A two-dimensional (2D) nanosheet of tetragonal Fe2PBr (P4mm) (3-layer) was studied in DFT-LDA, where its computed bandgap energy equals 0.00 eV. rhombohedral PtCuAl4 (R-3m) was studied in AM05, where its computed bandgap energy equals 0.00 eV. orthorhombic Nb2O5 (Pmmn) was studied in DFT-LDA, where its computed bandgap energy equals 2.11 eV. As measured, Nb2O5 (phase not stated) has a band gap of 3.48 eV. spinel CdAl2S4 was studied in WC, where its computed bandgap energy equals 2.46 eV. In the lab, CdAl2S4 (I-4) shows a band gap of 3.82 eV (single crystal, 295 K, transmittance and reflectance). tetragonal HfZr2TiO8 (I-4) was studied in r²SCAN, where its computed bandgap energy equals 3.82 eV. The (110) surface of VCoSi (F-43m) (5.7 Å film) was studied in r²SCAN, where its computed bandgap energy equals 0.00 eV. A (111) surface slab of Cu (ca. 8 Å thick) was studied in r²SCAN, where its computed bandgap energy equals 0.00 eV. Within HSE03, the (010) monoclinic Al5P2As3 surface (Cm) (7.9-Å-thick slab) is found to have a computed bandgap energy of 1.73 eV. Within GGA-PBEsol, the (110) face-centered cubic Pt surface (9.7-Å-thick slab) is found to have a computed bandgap energy of 0.00 eV. Measurements on bulk Pt (Fm-3m) find a band gap of 0 eV (a metal, no gap). A sheet of InGa2Se3 (Cm) (1 layer) was studied in r2SCAN+D3(BJ), where its computed bandgap energy equals 2.14 eV. alpha-Al2O3 was studied in HSEsol, where its computed bandgap energy equals 7.63 eV. Experiment gives it a band gap of 8.86 eV (sapphire, perpendicular orientation). HfCl4 (P2/c) was studied in HSE06@PBE, where its computed bandgap energy equals 5.45 eV. Within HSE, sulvanite-type Cu3TaS4 (P-43m) is found to have a computed bandgap energy of 3.02 eV. Experiment gives Cu3TaS4 (P-43m) a band gap of 2.83 eV (powder, optical spectroscopy). The (100) surface of HfO2 (Pca21) (5.3 Å film) was studied in HSE06@PBE, where its computed bandgap energy equals 5.89 eV. Experiment gives bulk HfO2 (monoclinic, P21/c) a band gap of 5.7 eV. A two-dimensional (2D) nanosheet of orthorhombic SnGeS2 (Pmc21) (3-layer) was studied in DFT-LDA, where its computed bandgap energy equals 0.64 eV. Within vdW-DF-cx, NaAs (P212121) is found to have a computed bandgap energy of 0.65 eV. the (10-10) trigonal Mg2ZnO3 surface (P-3m1) (5.1-Å-thick slab) was studied in DFT-LDA, where its computed bandgap energy equals 1.93 eV. wurtzite GeC was studied in AM05, where its computed bandgap energy equals 2.30 eV. MgIn (R-3m) was studied in GGA-PBEsol, where its computed bandgap energy equals 0.00 eV. HfTiO4 (C2/m) was studied in HSE, where its computed bandgap energy equals 4.27 eV. In the lab, HfTiO4 (orthorhombic, Pbcn) shows an optical gap of 3.42 eV (film, as deposited, indirect allowed transition, XPS Hf:Ti 0.48:0.52, optical absorption). monoclinic Al2GaAs3 (Cc) was studied in HSE06+D3(BJ), where its computed bandgap energy equals 2.12 eV. Within RPBE, a (110) film of KCl (about 11 Å thick) is found to have a computed bandgap energy of 4.29 eV. Within HSE06@PBE, the (100) surface of GaAlN2 (Pmn21) (4.7 Å film) is found to have a computed bandgap energy of 2.89 eV. Within GGA-PBEsol, the (100) surface of In2O3 (Pbcn) (11.9 Å film) is found to have a computed bandgap energy of 1.01 eV. In the lab, bulk In2O3 (Ia-3) shows a band gap of 2.8 eV (indirect).